Computed values

Task: estimate the DFT (r2SCAN) result for scandium aluminate (ScAlO3) [P63cm, no. 185].
Answer: max. principal κL (300 K, BTE, r2SCAN) 18.02 W m-1 K-1

Task: estimate the hybrid DFT (HSE06) result for ZnAl2GeN4 [I-42m].
Answer: total magnetic moment per atom 0.0 μB/atom

Task: estimate the HSE06+D3 result for Ga4Sb2SeSn [I-42m, no. 121].
Answer: total magnetic moment per atom 0.0 μB/atom

Task: estimate the hybrid DFT (HSE06) result for Bi2O11Te4 [C2/c, no. 15].
Answer: static εr 30

Q: What does hybrid DFT (HSE06) give for Cu2GeS2Te2Zn [C2, no. 5]?
A: The 300 K lattice thermal conductivity (LTC) along a from the Peierls–Boltzmann equation using HSE06 is 5.29 W m-1 K-1, the lattice thermal conductivity along the b axis at 300 K from the Boltzmann transport equation with HSE06 is 5.47 W m-1 K-1, the lattice thermal cond. κ_latt ∥ c (T = 300 K, HSE06, Boltzmann eq.) is 5.49 W m-1 K-1, the phonon mean-free-path at a normalised accumulated thermal conductivity of 0.5 at 300 K (Peierls–Boltzmann equation, HSE06) is 104.3 nm, the Tr(κL)/3 of the isotope-pure crystal at 300 K from the phonon Boltzmann equation with HSE06 is 5.42 W m-1 K-1 and the proportion of heat-carrying phonon scattering due to 4-phonon interactions at 300 K (Peierls-Boltzmann equation, HSE06 hybrid functional) is 11.7 %.

In the lab, Dy (P63/mmc) shows a work function of 3.25 eV (polycrystal, experimental value quoted from Rare Earth Metals and Alloys).
Q: What does DFT (r2SCAN) give for an α-dysprosium(20-21) slab?
A: The work function is 3.1 eV.

Task: estimate the DFT (r2SCAN) result for As3Be2PSn2 [C2, no. 5].
Answer: lattice thermal conductivity along the a axis at 300 K from the Boltzmann transport equation with r2SCAN 25.59 W m-1 K-1, b-axis lattice thermal conductivity at 300 K from the Boltzmann transport equation with r2SCAN 26.20 W m-1 K-1, r2SCAN BTE lattice thermal conductivity along c at 300 K 25.86 W m-1 K-1, phonon mean free path at which the normalized cumulative κL reaches 0.5 (BTE with r2SCAN, T = 300 K) 395.6 nm, isotropic average of the lattice thermal conductivity tensor at 300 K without isotopic disorder (phonon Boltzmann equation, r2SCAN meta-GGA) 27.03 W m-1 K-1 and four-phonon contribution to the total scattering rate of heat-carrying phonons at 300 K (r2SCAN) 6.18 %

Task: estimate the DFT (r2SCAN) result for BeHgTe2 [I-42d, no. 122].
Answer: λ (r2SCAN, 0.1 holes/atom) 0.42, r2SCAN logarithmically averaged phonon energy ħω_log at a doping of 0.1 holes per atom 10.9 meV, r2SCAN superconducting transition temperature from anisotropic theory with 0.1 holes per atom 0.5 K and superconducting Tc at 0.1 holes/atom (r2SCAN) 0.5 K